AuGa15As15I in Pm / r²SCANh / mass density: 5.55 g/cm^3
Mo7O24Te in P1 / DFT (r2SCAN) / shear modulus G: 54 GPa / E-modulus: 119 GPa
K2S2Zn in Ibam, (010) surface plane / DFT (r2SCAN) / surface energy σ: 0.23 J/m²
Mg2TeS in Pnma / DFT (r2SCAN) / E_form: -1.29 eV/atom
TaO in C2/m, (001) surface / DFT (r2SCAN) / electron work function: 3.98 eV
MoTc2B in Cmcm / DFT (r2SCAN) / shear modulus G: 167 GPa / E-modulus: 428 GPa
Mn13PbS13Se in P1 / hybrid DFT (HSE06) / E_form: -1.09 eV/atom
Y5Zr16N24 in P-3m1 / DFT (r2SCAN) / net magnetic moment μ: 0.00 μB/atom
Sb2Te3Zn4 in I41/amd, (101) surface plane / r²SCAN+rVV10 / electron work function: 4.93 eV
Li3Ga3N4 in R3m / DFT (r2SCAN) / volume per atom: 10.0 A^3/atom
GeLi2O5Ti in P4/nmm / DD-RSH-CAM with spin-orbit coupling / computed minimum direct energy gap less the fundamental gap with the dielectric-dependent range-separated hybrid DD-RSH-CAM: 0.35 eV
Ho2S2Se in C2/c / hybrid DFT (HSE06) (remark: 4f levels left out) / computed electronic band gap: 3.10 eV
HfZr3O8 in P-1, interstitial He / DFT (r2SCAN) / change in total magnetization of the cell upon insertion of one He atom: 0.00 μ_B
ScGaSiO5 in Pnma / DFT (r2SCAN) / net magnetic moment μ: 0.00 μB/atom
Fe6O48Rb6Si17Sn in P1 / r²SCAN+U / E_form: -2.71 eV/atom
Ge4Lu7O20Tl in P1, (010) surface plane / DFT (r2SCAN) / surface energy σ: 1.13 J/m²
Sc3C2 in Fddd, (010) surface / DFT (r2SCAN) / surface energy σ: 1.24 J/m²
CuO9Sr5 in P2/m / r²SCAN+U+rVV10 / volume per atom: 14.2 A^3/atom
LiNb3O8 in P21/c / DFT (r2SCAN) / mass density: 4.99 g/cm^3 / decomposition energy ΔEd (compound minus competing phases): -14 meV atom⁻¹ / atomization energy per atom: 6.50 eV/atom
O5Pb2Te in C2/c, (001) surface plane, against: water / HSE06, as a correction to r²SCAN+rVV10 / ionisation energy calculated with HSE06: 6.09 eV / depth of the HSE06 conduction band minimum below the vacuum level: 2.74 eV
green phase BaCuO5Y2 / DFT (r2SCAN) / E_form: -2.99 eV/atom; vs experimental value: formation enthalpy -2660 kJ/mol (orthorhombic Pnma, 298 K, dissolution calorimetry)
PaTe3 in P21/m / r²SCAN+rVV10 / E_form: -0.88 eV/atom
ordered MgSn0.5Si0.5N2 in Pc / r²SCAN+rVV10 / shear modulus G: 85 GPa / E-modulus: 217 GPa
Fe5O21Sr9W in C2/m / r²SCAN+U / E_form: -2.55 eV/atom
CdS in Imm2 / hybrid DFT (HSE06) / computed lowest direct bandgap: 1.92 eV; vs experimental value: CdS (wurtzite, P63mc): band gap 2.45 eV
Mo7N12Na2 in Cm / DFT (r2SCAN) / E_form: -0.41 eV/atom
Au8PdRh6Ru9 in P31m / DFT (r2SCAN) / B0: 220 GPa
AlSi2Y2 in P4/mbm / DFT (r2SCAN) / mean E_vac for a set of vacancies: 1.47 eV
AuS2Sc in R-3m / hybrid DFT (HSE06) / volume per atom: 23.0 A^3/atom
Al3FeNbSc in Cm, (001) surface plane / DFT (r2SCAN) / surface energy σ: 1.79 J/m²
ordered W0.25Mo0.75Se2 in P-6m2, (0001) surface plane / r²SCAN+rVV10 / semilocal EA: 4.20 eV / semilocal ionization energy: 4.96 eV
La3Pd4Zn7 in C2/m / DFT (r2SCAN) / shear modulus G: 22 GPa / E-modulus: 62 GPa